First-principles data

[Boltzmann equation in the hybrid HSE06] delafossite CuFeO2 (R-3m) (remark: without scattering by spins): maximum-to-minimum directional phonon thermal conductivity ratio at 300 K from HSE06 = 2.03, lowest principal lattice thermal conductivity κ_lat at T = 300 K with the HSE06 hybrid functional = 17.87 W/(m·K), direction-averaged lattice thermal conductivity κ_lat at 300 K from the HSE06 phonon BTE = 24.00 W/(m·K) [measured: thermal conductivity 8.6 W/(m K) (301 K)]
[Boltzmann equation in the hybrid HSE06] monoclinic mercury cadmium telluride Hg2CdTe3 (Cc, #9) (remark: k-mesh untested): maximum-to-minimum directional phonon thermal conductivity ratio at 300 K from HSE06 = 1.17, lowest principal lattice thermal conductivity κ_lat at T = 300 K with the HSE06 hybrid functional = 1.04 W/(m·K), direction-averaged lattice thermal conductivity κ_lat at 300 K from the HSE06 phonon BTE = 1.16 W/(m·K)
[Boltzmann equation in the hybrid HSE06] triclinic copper vanadium oxide CuV2O6 (P-1, #2) (remark: without scattering by spins): maximum-to-minimum directional phonon thermal conductivity ratio at 300 K from HSE06 = 2.48, lowest principal lattice thermal conductivity κ_lat at T = 300 K with the HSE06 hybrid functional = 2.33 W/(m·K), direction-averaged lattice thermal conductivity κ_lat at 300 K from the HSE06 phonon BTE = 4.12 W/(m·K)
[Boltzmann equation in the hybrid HSE06] monoclinic lithium gadolinium ruthenium oxide LiGd2RuO6 (P2_1/c, #14) (remark: without scattering by spins): maximum-to-minimum directional phonon thermal conductivity ratio at 300 K from HSE06 = 1.05, lowest principal lattice thermal conductivity κ_lat at T = 300 K with the HSE06 hybrid functional = 2.80 W/(m·K), direction-averaged lattice thermal conductivity κ_lat at 300 K from the HSE06 phonon BTE = 2.87 W/(m·K)
[Boltzmann equation in the hybrid HSE06] monoclinic V2O3 (remark: without scattering by spins): maximum-to-minimum directional phonon thermal conductivity ratio at 300 K from HSE06 = 1.12, lowest principal lattice thermal conductivity κ_lat at T = 300 K with the HSE06 hybrid functional = 20.89 W/(m·K), direction-averaged lattice thermal conductivity κ_lat at 300 K from the HSE06 phonon BTE = 22.04 W/(m·K)
[Boltzmann equation in the hybrid HSE06] rhombohedral molybdenum oxide Mo2O3 (R-3c, #167) (remark: without scattering by electrons): maximum-to-minimum directional phonon thermal conductivity ratio at 300 K from HSE06 = 1.39, lowest principal lattice thermal conductivity κ_lat at T = 300 K with the HSE06 hybrid functional = 42.75 W/(m·K), direction-averaged lattice thermal conductivity κ_lat at 300 K from the HSE06 phonon BTE = 48.27 W/(m·K)
[Boltzmann equation in the hybrid HSE06] Magnéli phase V4O7 (remark: without scattering by spins): maximum-to-minimum directional phonon thermal conductivity ratio at 300 K from HSE06 = 1.34, lowest principal lattice thermal conductivity κ_lat at T = 300 K with the HSE06 hybrid functional = 10.34 W/(m·K), direction-averaged lattice thermal conductivity κ_lat at 300 K from the HSE06 phonon BTE = 12.06 W/(m·K)
[Boltzmann equation in the hybrid HSE06] rhombohedral sodium calcium ruthenium oxide NaCa3RuO6 (R-3c, #167) (remark: without scattering by spins): maximum-to-minimum directional phonon thermal conductivity ratio at 300 K from HSE06 = 1.25, lowest principal lattice thermal conductivity κ_lat at T = 300 K with the HSE06 hybrid functional = 4.00 W/(m·K), direction-averaged lattice thermal conductivity κ_lat at 300 K from the HSE06 phonon BTE = 4.33 W/(m·K)
[Boltzmann equation in the hybrid HSE06] monoclinic tin vanadium oxide SnV3O9 (Cc, #9) (remark: without scattering by spins): maximum-to-minimum directional phonon thermal conductivity ratio at 300 K from HSE06 = 1.22, lowest principal lattice thermal conductivity κ_lat at T = 300 K with the HSE06 hybrid functional = 1.15 W/(m·K), direction-averaged lattice thermal conductivity κ_lat at 300 K from the HSE06 phonon BTE = 1.24 W/(m·K)
[Boltzmann equation in the hybrid HSE06] monoclinic praseodymium copper iron oxide Pr2CuFeO6 (P2_1/c, #14) (remark: without scattering by spins): maximum-to-minimum directional phonon thermal conductivity ratio at 300 K from HSE06 = 1.33, lowest principal lattice thermal conductivity κ_lat at T = 300 K with the HSE06 hybrid functional = 4.62 W/(m·K), direction-averaged lattice thermal conductivity κ_lat at 300 K from the HSE06 phonon BTE = 5.60 W/(m·K)
[Boltzmann equation in the hybrid HSE06] orthorhombic Ni3(AsO4)2 (Cmce, #64) (remark: without scattering by spins): maximum-to-minimum directional phonon thermal conductivity ratio at 300 K from HSE06 = 1.33, lowest principal lattice thermal conductivity κ_lat at T = 300 K with the HSE06 hybrid functional = 10.96 W/(m·K), direction-averaged lattice thermal conductivity κ_lat at 300 K from the HSE06 phonon BTE = 12.74 W/(m·K)
[Boltzmann equation in the hybrid HSE06] monoclinic Cu2ZnB2O6 (P2_1/c, #14) (remark: without scattering by spins): maximum-to-minimum directional phonon thermal conductivity ratio at 300 K from HSE06 = 2.94, lowest principal lattice thermal conductivity κ_lat at T = 300 K with the HSE06 hybrid functional = 1.28 W/(m·K)
[Boltzmann equation in the hybrid HSE06] stannite Cu2ZnSiTe4 (I-42m): maximum-to-minimum directional phonon thermal conductivity ratio at 300 K from HSE06 = 1.27, lowest principal lattice thermal conductivity κ_lat at T = 300 K with the HSE06 hybrid functional = 6.09 W/(m·K), mean relative phonon linewidth at 300 K (HSE06) = 1.1 %, direction-averaged lattice thermal conductivity κ_lat at 300 K from the HSE06 phonon BTE = 7.20 W/(m·K)
[Boltzmann equation in the hybrid HSE06] orthorhombic radium yttrium nickel oxide RaY2NiO5 (Immm, #71) (remark: without scattering by spins): maximum-to-minimum directional phonon thermal conductivity ratio at 300 K from HSE06 = 1.51, lowest principal lattice thermal conductivity κ_lat at T = 300 K with the HSE06 hybrid functional = 2.69 W/(m·K), direction-averaged lattice thermal conductivity κ_lat at 300 K from the HSE06 phonon BTE = 3.39 W/(m·K)
[Boltzmann equation in the hybrid HSE06] tetragonal sodium gadolinium copper fluoride NaGdCu2F8 (I422, #97) (remark: without scattering by spins): maximum-to-minimum directional phonon thermal conductivity ratio at 300 K from HSE06 = 1.31, lowest principal lattice thermal conductivity κ_lat at T = 300 K with the HSE06 hybrid functional = 1.63 W/(m·K), direction-averaged lattice thermal conductivity κ_lat at 300 K from the HSE06 phonon BTE = 1.80 W/(m·K)
[Boltzmann equation in the hybrid HSE06] trigonal MnSb2O6 (P321, #150) (remark: without scattering by spins): maximum-to-minimum directional phonon thermal conductivity ratio at 300 K from HSE06 = 1.23, lowest principal lattice thermal conductivity κ_lat at T = 300 K with the HSE06 hybrid functional = 7.44 W/(m·K), direction-averaged lattice thermal conductivity κ_lat at 300 K from the HSE06 phonon BTE = 8.59 W/(m·K)
[Boltzmann equation in the hybrid HSE06] monoclinic magnesium zinc selenide MgZn2Se3 (Cc, #9): maximum-to-minimum directional phonon thermal conductivity ratio at 300 K from HSE06 = 1.14, lowest principal lattice thermal conductivity κ_lat at T = 300 K with the HSE06 hybrid functional = 10.69 W/(m·K), mean relative phonon linewidth at 300 K (HSE06) = 0.8 %, direction-averaged lattice thermal conductivity κ_lat at 300 K from the HSE06 phonon BTE = 11.41 W/(m·K) [measured: MgZn2Se3 (alloy, P63mc): thermal conductivity 2.287 W/(m K) (295 K, photopyroelectric calorimetry)]
[Boltzmann equation in the hybrid HSE06] VO (Pmmn) (remark: without scattering by spins): maximum-to-minimum directional phonon thermal conductivity ratio at 300 K from HSE06 = 1.37, lowest principal lattice thermal conductivity κ_lat at T = 300 K with the HSE06 hybrid functional = 49.38 W/(m·K), direction-averaged lattice thermal conductivity κ_lat at 300 K from the HSE06 phonon BTE = 58.33 W/(m·K)
[Boltzmann equation in the hybrid HSE06] monoclinic gallium aluminum phosphide GaAl2P3 (Cc, #9): maximum-to-minimum directional phonon thermal conductivity ratio at 300 K from HSE06 = 1.18, lowest principal lattice thermal conductivity κ_lat at T = 300 K with the HSE06 hybrid functional = 36.24 W/(m·K), mean relative phonon linewidth at 300 K (HSE06) = 0.4 %, direction-averaged lattice thermal conductivity κ_lat at 300 K from the HSE06 phonon BTE = 39.88 W/(m·K)
[Boltzmann equation in the hybrid HSE06] triclinic indium vanadium oxide InV3O8 (P1, #1) (remark: without scattering by spins): maximum-to-minimum directional phonon thermal conductivity ratio at 300 K from HSE06 = 1.58, lowest principal lattice thermal conductivity κ_lat at T = 300 K with the HSE06 hybrid functional = 2.72 W/(m·K), direction-averaged lattice thermal conductivity κ_lat at 300 K from the HSE06 phonon BTE = 3.60 W/(m·K)